Computed values

MgLaPt (100) surface [P4/nmm, tetragonal], 6.3 Å thick | DFT (PBEsol) | work function φ: 3.32 eV
ZrNbGa (100) surface [P4/nmm, tetragonal], 7.6 Å thick | GAM | work function φ: 3.52 eV
Sr₂MgRhO₆ (100) surface [I4/m, tetragonal], 8.3 Å thick | DFT (PBEsol) (remark: not the ground state; doubtful) | work function φ: 5.61 eV
Mg₃WRh₄ (100) surface [I4/mmm, tetragonal], 6.5 Å thick | DFT (PBEsol) | work function φ: 4.44 eV
AgInBi (001) surface [Immm, orthorhombic], 11.7 Å thick | HSE06 hybrid DFT | work function φ: 4.25 eV
SrAg₅In (100) surface [I4̄m2, tetragonal], 7.2 Å thick | r2SCAN+D4 | work function φ: 3.96 eV
Sc₃Hf₂N₄ (001) surface [C2/m, monoclinic], 20.2 Å thick | HISS | work function φ: 3.77 eV
AsTe2, (0001) film, about 11 Å thick, with S for the outermost Te | DFT-LDA (remark: doubtful) | work function φ: 5.54 eV
NiCu₅Al₄ (010) surface [Cm, monoclinic], 4.1 Å thick | DFT (PBEsol) | work function φ: 4.65 eV
IrCo₂Ni₂Al₅ (110) surface [P4mm, tetragonal], 4.1 Å thick | r2SCAN meta-GGA | work function φ: 4.79 eV
Au5Ag2Al [Pbam], (100) surface, 11.2 Å film | HSE06 hybrid DFT | work function φ: 4.60 eV
Mg3Hf2TiN6, (100) film, about 13 Å thick (on the ordered crystal's own axes), with Mn for the outermost Mg | r2SCAN meta-GGA | work function φ: 3.14 eV
HfNb₄N₅ (100) surface [I4/m, tetragonal], 3.5 Å thick | HISS | work function φ: 3.48 eV
Au₂AgZn, film, in (110) orientation,, thickness ≈ 10 Å, Cu substituted for the outermost Ag | HSE06 hybrid DFT (remark: doubtful) | work function φ: 4.51 eV
MgSc3Ir2 [P4/mmm], (110) surface, 6.6 Å film | HSE06 hybrid DFT | work function φ: 3.69 eV
Ta₂WMo₂ (010) surface [Fmm2, orthorhombic], 6.8 Å thick | MS0 | work function φ: 4.76 eV
MgAg₃In₃, film, in (0001) orientation,, slab thickness of about 11 Å, surface indexed in the ordered cell | TM | work function φ: 4.14 eV
CaRuP (100) surface [P4/nmm, tetragonal], 12.1 Å thick | AM05 | work function φ: 2.44 eV
ZrAg₄, film, in (001) orientation,, slab thickness ca. 14 Å, Miller indices {110} referred to the underlying cubic lattice | r2SCAN meta-GGA | work function φ: 3.41 eV
ScSb₃Se₄Te₂, Cd substituting for Sb (site 3 of 3) in a sheet, 1/6 substitution | LAK (remark: doubtful) | work function φ: 6.00 eV
CrFe₅Al₄ (110) surface [P4/mmm, tetragonal], 8.0 Å thick | DFT (PBEsol) (remark: doubtful) | work function φ: 4.75 eV
La₃Ga₃Ge (010) surface [Imm2, orthorhombic], 8.8 Å thick | DFT (PBEsol) | work function φ: 3.42 eV
MoNiCu (112̄0) surface [P6̄m2, hexagonal], 6.1 Å thick | r2SCAN meta-GGA | work function φ: 5.00 eV
PtPdTe2Se2 [P21/c], (010) surface, 6.5 Å film | DFT-LDA (remark: doubtful) | work function φ: 5.39 eV
Mg₂InN, film, in (112̄0) orientation,, ~8 Å thick, indexed on the ordered crystal's axes, outermost In replaced by Tl | EV93 | work function φ: 3.24 eV
ScZr₂Bi (001) surface [Cmcm, orthorhombic], 8.5 Å thick | BEEF-vdW | work function φ: 3.82 eV
AgCu₃ (001) surface [Imma, orthorhombic], 14.8 Å thick | r2SCAN meta-GGA | work function φ: 4.48 eV
TaSn₂ (0001) surface [P6₄22, hexagonal], 14.8 Å thick | DFT-LDA | work function φ: 4.51 eV
Fe₆Co (0001) surface [R3̄m, rhombohedral], 11.3 Å thick | BEEF-vdW | work function φ: 4.28 eV
ZrAuGa (110) surface [Pnma, orthorhombic], 6.9 Å thick | HSEsol+SOC | work function φ: 4.20 eV
Ti4PtZn, (101) film, about 9 Å thick | r2SCAN meta-GGA | work function φ: 3.20 eV
Pt (110) surface [I4/mmm, tetragonal], 21.3 Å thick | r2SCAN meta-GGA | work function φ: 5.60 eV [observed: Pt (Fm-3m): work function 5.4 eV ((110) face)]